First-principles data

r2SCAN predicts that the (121) surface of Ni2Pt3 (P-1, No. 2) has a work function of 5.26 eV.
r2SCAN, harmonic predicts that ZrOsGe (P-62m) (at: L) has a lowest optical phonon at Γ (negative if imaginary) by r2SCAN of 52 cm⁻¹, a highest phonon at Γ without the LO shift by r2SCAN of 283 cm⁻¹, a lowest phonon among the waves that double the cell (negative if imaginary) by r2SCAN of -67 cm⁻¹, a most imaginary phonon (negative, or 0 if there is none) by r2SCAN of -67 cm⁻¹, a top of the phonon spectrum by r2SCAN of 290 cm⁻¹ and a lowest phonon at L (negative if imaginary) by r2SCAN of -67 cm⁻¹.
r2SCAN predicts that the (10-11) surface of HfPtAl (P-62m, No. 189) has a surface energy of 2.01 J/m2.
HSE06+D3 gives wurtzite InP a calculated band gap of 1.67 eV. In the lab, InP (P63mc) shows a band gap of 1.42 eV (nanostructure, 300 K, photoluminescence).
r2SCAN gives Ga2GeS (I-42d, No. 122) a shear modulus of 38 GPa and a Young's modulus of 96 GPa.
r2SCAN predicts that MnCo3Ge2 (P-3m1) has an energy of formation of -0.19 eV/atom.
r2SCAN gives Ta2V3Mn (P6_3/mmc, No. 194) an energy of formation of -0.17 eV/atom.
r2SCAN+rVV10 predicts that the (100) surface of AgCdAlTe3 (Cm, No. 8) (remark: may be polar) has a surface energy of 0.44 J/m2.
r2SCAN gives Zr5N6 (P6_3/mcm, No. 193) a mean surface energy of the equilibrium shape of 1.68 J/m², a share of the equilibrium shape on its main form of face of 56 %, a flatness of the equilibrium shape of 1, an elongation of the equilibrium shape of 1.06, a sphericity of the equilibrium shape of 0.95 and a formation energy of a 5 nm particle of -1.586 eV per atom.
r2SCAN+rVV10 predicts that the (21-30) surface of LuPt2Cu3 (P6/mmm) has a work function of 4.10 eV.
HISS gives In8(AsBrF5)(AsF6)7 (P1, No. 1) a calculated band gap by HISS of 4.23 eV.
r2SCAN predicts that the (20-1) surface of BaZnIn (C2/m, No. 12) has a surface energy of 0.40 J/m2.
r2SCAN predicts that the (310) surface of Zr2CuGa3 (Cm, No. 8) has a surface energy of 1.69 J/m2.
r2SCAN predicts that Sr2TaO4 (I4/mmm, No. 139) has a largest atomic moment of 0.22 μB, a magnetisation of 0.00 T, a size of the spin polarisation at Fermi level of 0.00 % and a lead of parallel spins over the best other order of -16 meV per magnetic atom.
r2SCAN gives Nb4W5 (I4/mmm, No. 139) a bulk modulus of 252 GPa.
r2SCAN predicts that Hf2NbTl (Cmcm, No. 63) has a bulk modulus of 121 GPa.
G0W0@r2SCAN predicts that cubic CsFeO2 (start: r²SCAN) has a band gap by G0W0 from r2SCAN of 4.29 eV, a least direct gap within one spin by G0W0 from r2SCAN of 4.32 eV, a splitting of the conduction edge between the spins by G0W0 from r2SCAN of 0.00 eV and a splitting of the valence edge between the spins by G0W0 from r2SCAN of 0.00 eV.
r2SCAN gives Cu2ZnSnSe2S2 (Fmm2, No. 42) a calculated band gap of 0.14 eV.
r2SCAN predicts that the (103) surface of ThCr2Si2-type BaNi2As2 (nonmagnetic calculation) has a work function of 3.56 eV.
r2SCAN+rVV10 predicts that Th2OsSb (P2_1/m, No. 11) has a net moment of 0.00 μB/atom.
HSE06 predicts that He2Ba2CuScO4 (P4/mmm, No. 123) has a calculated band gap of 3.59 eV.
r2SCAN predicts that ErBi2O4Cl (P4/mmm, No. 123) (remark: 4f moments left out) has a net moment of 0.00 μB/atom.
r2SCAN gives PbHf2O5 (Cmmm, No. 65) a shear modulus of 74 GPa and a Young's modulus of 195 GPa.
r2SCAN gives the (321) surface of V6MnGa (Pm-3) a surface energy of 2.58 J/m2.
r2SCAN predicts that Li3YPt2 (C2/m, No. 12) has an energy of formation of -0.72 eV/atom.
PBEsol predicts that the (201) surface of Sr2Nb5O9 (P4/mmm) has a surface energy of 1.40 J/m2.
r2SCAN+D4 predicts that BiGeTe3 (R-3, No. 148) has a density of 6.41 g/cm³ and an energy above competing phases of -35 meV/atom.
r2SCAN predicts that Na2Rh12Sb7 (P-6, No. 174) has an energy of formation of -0.45 eV/atom.
r2SCAN+U predicts that Zn4V2O9 (P2_1, No. 4) (element: O, face: (1 0 1)) has an energy of a vacancy of O in a face of 1.95 eV.
the study of adsorption in HSE06 (starting from r2SCAN's structures) predicts that the (010) surface of Cu2MgSiSe4 (Pmn2_1, No. 31) has an adsorption energy of H by HSE06 of 1.48 eV.
the study of a defect (r2SCAN+rVV10, against HSE06's band edges) predicts that arsenic at the sulfur position in Ag2HgGeTe2S2 (C2, No. 5) has a defect's formation energy in mid-gap, under the growth that favours it of 0.74 eV.
r2SCAN+rVV10 gives Cu4MnTe4 (I-42m) a net moment of 0.41 μB/atom.